First-principles data

- 1T-NbSe2 (P-3m1), +1.8% shear strain between [11-20] and [0001]: BEEF-vdW (remark: without LO-TO splitting) highest Γ-point phonon frequency 297 cm^-1
- tetragonal La3Ni2Au (No. 123), with the lattice vectors of Y3Ni2Au: HSE06 (remark: without LO-TO splitting) highest Γ-point phonon frequency 140 cm^-1
- rhombohedral ordered CaS0.5Se0.5 (No. 166), (0001)-plane biaxial strain: -1.5%: r2SCAN lowest optical phonon frequency at Γ (imaginary shown as negative) 153.2 cm^-1, direction-averaged lattice contribution to the thermal conductivity at 300 K 11.78 W/m·K, phonon thermal conductivity perpendicular to the c-axis at 300 K 11.95 W/m·K, κL along the c axis at 300 K 11.45 W/m·K, isotropic average of the lattice thermal conductivity tensor at 300 K in the absence of isotopic disorder 12.62 W/m·K
- tetragonal Ni2AuCd (No. 123), -0.5% uniaxial deformation along [100]: r2SCAN DOS near EF (about ±0.2 eV) 1.012 states/eV per atom, average electron speed at the Fermi level 2.850 10⁵ m/s, strain energy 0.164 meV/atom, uniaxial stress σ (positive in tension) -0.366 GPa
- tetragonal cesium tellurate (No. 139): PBEsol (remark: doubtful: two programs disagree under PBEsol) calculated lowest direct band-gap energy E_dir 1.702 eV
- monoclinic Sr4Se2BrCl3 (No. 8): WC calculated band gap 3.4 eV
- orthorhombic TiTaNi (No. 69): r2SCAN resistivity ρ at 300 K 62 micro-ohm cm
- β-beryllium nitride: HSE06 calculated lowest direct band-gap energy E_dir 6.186 eV; vs experimental value: Be3N2 (Ia-3): band gap 3.8 eV (film, ellipsometry)
- cubic Au3NbTe4 (No. 215): PBEsol hole effective mass (harmonic mean over directions) 0.277 m_0, modulus of rigidity (Hill average) 17.69 GPa, Hill-averaged Young's modulus 44.64 GPa, C11 59.07 GPa, C12 17.25 GPa
- CsRb5Au2C8N8 (P1): PBEsol (remark: doubtful) hole effective mass (harmonic mean over directions) 7.989 m_0
- cubic ReCu4In (No. 216): PET-OMat-S (machine-learned potential) longitudinal sound velocity vl (polycrystalline) 4.393 km s⁻¹, S-wave velocity of the polycrystalline material 2.017 km s⁻¹, Debye temperature (elastic) 283.0 K
- tetragonal ordered AlAs0.5Sb0.5 (No. 115), -0.5% uniaxial deformation along [110]: GAM volume per atom 27 Å³ per atom
- tetragonal TiRuNi2 (No. 123): HSE06 DOS near EF (about ±0.2 eV) 0.730 states/eV per atom, average electron speed at the Fermi level 3.643 10⁵ m/s, modulus of rigidity (Hill average) 101.2 GPa, Hill-averaged Young's modulus 265.2 GPa, C11 308.9 GPa, C12 215.3 GPa
- L21 TaRu2Al: PBEsol (remark: without LO-TO splitting) highest Γ-point phonon frequency 306 cm^-1
- tetragonal Pt5AgSi (No. 123): PBEsol DOS near EF (about ±0.2 eV) 0.750 states/eV per atom
- monoclinic Au2SiSe3 (No. 9): AM05 volume per atom 24 Å³ per atom
- rhombohedral ordered Cd0.4Hg0.6Te (No. 160), (0001)-plane biaxial strain: -2%: r2SCAN lattice strain Δd/d0 of the (0001) planes 1.637 %
- MgZn3S3Se (Amm2), -2% biaxial strain in the (001) plane: PBEsol strain energy 4.115 meV/atom, average of the two in-plane principal stresses (tension taken as positive) -1.613 GPa
- tetragonal DyRuAsO (No. 129): HSE06 magnetic moment 1.3 μB per atom
- monoclinic Ba2N2I (No. 15): PBEsol+D3(BJ) DOS near EF (about ±0.2 eV) 0.471 states/eV per atom
- cubic LaAgZnIn (No. 216): mTASK DOS near EF (about ±0.2 eV) 0.333 states/eV per atom, average electron speed at the Fermi level 9.396 10⁵ m/s
- monoclinic CaPd3ZnAl (No. 10): r2SCAN lowest optical phonon frequency at Γ (imaginary shown as negative) 74.04 cm^-1
- rhombohedral manganese metasilicate (No. 148), (0001)-plane biaxial strain: -0.8%: PBEsol (remark: without LO-TO splitting) highest Γ-point phonon frequency 769 cm^-1
- orthorhombic Hf5Sc3In (No. 42): HSE06 calculated band gap 0.0 eV
- Ruddlesden–Popper Sr3Ti2O7 (I4/mmm), +1.5% shear strain between [100] and [001]: r2SCAN calculated band gap 2.3 eV; vs experimental value: unstrained Sr3Ti2O7 (layered perovskite, I4/mmm): band gap 3.2 eV
- monoclinic CsHBrI (No. 6): r2SCAN density ρ 3.256 g/cm3, average distance from each atom to its closest neighbor 2.204 Å, unit cell dimension a 5.843 Å, unit-cell parameter b 4.988 Å, unit-cell parameter c 6.068 Å, conventional-cell β 100.7 degrees
- Ca2LaNi (P4mm): HSE06 calculated band gap 0.0 eV
- tetragonal Ag2HgSnTe4 (No. 121): N12 volume per atom 34 Å³ per atom
- rhombohedral ordered Sn0.4Si0.6 (No. 166): PBEsol heat of formation 0.1 eV/atom
- orthorhombic V2NiSi2 (No. 71): PBEsol (remark: without LO-TO splitting) highest Γ-point phonon frequency 548 cm^-1
- monoclinic Ga3As2Sb (No. 8): HSE12 volume per atom 25 Å³ per atom
- LaPbSbO6 (P312): PBEsol (remark: without LO-TO splitting) highest Γ-point phonon frequency 643 cm^-1